Simulation summary

β-Ag₃VO₄ by HSE06 => calculated E_g (direct) 2.32 eV
monoclinic Hg₂Fe₃O₂F₇ (C2/m, No. 12) by PBE+U => calculated E_g (direct) 1.46 eV
Na8Se3S (Pm-3m) by HSE06 => calculated E_g (direct) 3.10 eV
AlBN2 (Pna21) by HSE06 => calculated E_g (direct) 6.55 eV
orthorhombic ZnThSnBr₈ (zinc thorium tin bromide) (P222, No. 16) by optB86b-vdW => calculated E_g (direct) 2.76 eV
orthorhombic Mo₃Se₄S₂ (Cmcm, No. 63) by HSE06 => calculated E_g (direct) 1.63 eV
LaWN3 (R3c) by r2SCAN => calculated E_g (direct) 1.70 eV [observed: smallest direct gap = 2.2 eV (powder)]
cubic perovskite RbCaH₃ by HSE06 => calculated E_g (direct) 4.45 eV